Calculated properties

formula	space group	system	experiment	functional	remark	result
C3Hf2NTi2	R-3m, no. 166	-	-	LDA	doubtful: it includes the strain energy of another functional's geometry	formation energy -1.35 eV/atom
Cs6OCl4	R-3c	-	volume = 38.18 Å³/atom (diffraction)	r²SCAN	-	volume 39.1 Å³/atom
Al5As6In	P-3m1, no. 164	-	-	LDA	-	density of states within about 0.4 eV of the Fermi level 0.262 states/eV per atom
ordered CdS0.75Se0.25	R3m, no. 160	P_S (site 3 of 3), 1 in 12	-	PBE	doubtful: the moment doesn't fit the electron count, so bands are partly filled on this k-mesh	net spin moment of the cell 0.555 μB; largest spin moment on one atom 0.116 μB
ordered Ba0.5Ca0.5F2 (11-20)	R-3m, no. 166	6.3 Å film	-	HSE06@PBE	-	ionization energy 8.04 eV
NiPtRu2	P3m1, no. 156	-	-	PBEsol	-	lowest optical phonon at the zone centre (negative if imaginary) 75.71 cm⁻¹
Cu2FeSnSe4	I-42m	neutral Sn vacancy, 32-atom cell, from the pure elements	-	MACE-MPA-0 (machine-learned potential)	-	formation energy 1.54 eV
Ag2Mg	Fd-3m, no. 227	-	-	WC	-	density of states within about 0.4 eV of the Fermi level 0.387 states/eV per atom